Task: estimate the hybrid DFT (HSE06) result for a 2D sheet of SnGeSb4Te8 (+0.8% uniaxial strain in its plane, at right angles to a shortest lattice vector).
Answer: calculated lowest direct bandgap 0.521 eV

Q: What does GFN1-xTB (tight binding) give for the molybdenum tungsten sulfide MoWS4 (P-6m2) (-0.5% biaxial strain in the (0001) plane) (remark: doubtful: it relaxed to a cell whose proportions differ from the given one's by over 8%)?
A: The calculated lowest direct bandgap is 1.183 eV.
As measured, unstrained Mo0.5W0.5S2 (alloy, 2H, P63/mmc) has a smallest direct gap of 1.94 eV (80 K, reflectance spectroscopy).

Task: estimate the DFT (PBE) result for the cesium titanium tin chloride Cs4TiSnCl12 (P4/mmm).
Answer: calculated lowest direct bandgap 2.298 eV

Q: What does hybrid DFT (HSE06) give for Ge3SiO8 (C2/m) (-1.6% uniaxial strain along [100])?
A: The calculated lowest direct bandgap is 4.373 eV.

Q: What does PBE+D3(BJ) give for SbI3 (P-31m)?
A: The calculated lowest direct bandgap is 1.737 eV.
Experiment gives SbI3 (R-3) a band gap of 2.2 eV.

Task: estimate the GW (G0W0 from LDA) result for HfSnSSe3 (P3m1).
Answer: calculated lowest direct bandgap 1.607 eV

Q: What does HSE06@PBE give for perovskite barium stannate?
A: The calculated lowest direct bandgap is 2.439 eV.
Measurements on BaSnO3 (Pm-3m) find a smallest direct gap of 3.57 eV (cubic perovskite, single crystal, 300 K, STEM-EELS).

Q: What does DFT (PBEsol) give for the strontium lead zirconium oxide Sr2PbZrO6 (P4/mmm) (at 3 GPa)?
A: The calculated lowest direct bandgap is 1.446 eV.

Task: estimate the GW (G0W0 from PBE) result for AlSb (aluminum antimonide).
Answer: calculated lowest direct bandgap 2.015 eV
When it is measured, the smallest direct gap is 2.39 eV (zincblende, 0 K).

Q: What does SCAN give for Pb2STe (P4/mmm)?
A: The calculated lowest direct bandgap is 0.154 eV.

Task: estimate the WC result for Ba2ZrSi2O8 (P4bm).
Answer: calculated lowest direct bandgap 4.556 eV

Task: estimate the DFT-LDA result for GeSi5N8 (R-3m).
Answer: calculated lowest direct bandgap 2.315 eV

Task: estimate the hybrid DFT (HSE06) result for the magnesium zinc oxide MgZnO2 (P3m1).
Answer: calculated lowest direct bandgap 3.412 eV
In experiments on MgZnO2 (alloy, P63mc), the band gap is 4.5 eV (film).

Task: estimate the PW91 result for the scandium gallium nitride Sc2GaN3 (P-3m1).
Answer: calculated lowest direct bandgap 2.012 eV

Task: estimate the DFT (PBEsol) result for Ta3NbO10 (Cm) (-1.5% biaxial strain in the (100) plane).
Answer: calculated lowest direct bandgap 2.405 eV

Q: What does hybrid DFT (HSE06) give for SnSiO4 (P2) (+1.6% biaxial strain in the (100) plane)?
A: The calculated lowest direct bandgap is 3.993 eV.

Task: estimate the DFT (PBEsol) result for the scandium gallium aluminum oxide Sc2GaAlO6 (Cm) (+1.5% uniaxial strain along [100]).
Answer: calculated lowest direct bandgap 2.811 eV

Q: What does PBE+D3 give for SiC (P3m1)?
A: The calculated lowest direct bandgap is 2.864 eV.
When SiC (3C, F-43m) is measured, the smallest direct gap is 6.0 eV (298 K).

Q: What does DFT (PBE) give for the cadmium zinc tungsten oxide CdZnW2O8 (P2) (+3% biaxial strain in the (100) plane)?
A: The calculated lowest direct bandgap is 2.866 eV.

Q: What does AM05 give for orthorhombic perovskite rubidium niobate (+1.2% uniaxial strain along [001])?
A: The calculated lowest direct bandgap is 3.090 eV.

Q: What does GW (G0W0 from PBEsol) give for cubic barium zirconate (Pm-3m) (+0.75% biaxial strain in the (001) plane)?
A: The calculated lowest direct bandgap is 4.948 eV.
In the lab, unstrained BaZrO3 (cubic perovskite, Pm-3m) shows a smallest direct gap of 5.3 eV (Gamma-Gamma).

Task: estimate the rVV10 result for W2S3Se (P3m1).
Answer: calculated lowest direct bandgap 1.273 eV

Q: What does WC give for the magnesium cadmium zinc selenide MgCd2ZnSe4 (I-4)?
A: The calculated lowest direct bandgap is 1.116 eV.

Task: estimate the DFT (PBE) result for Ta2O5 (tantala) (Pmm2).
Answer: calculated lowest direct bandgap 2.662 eV
As measured, Ta2O5 (Amm2) has a band gap of 4.0 eV (powder, diffuse reflectance).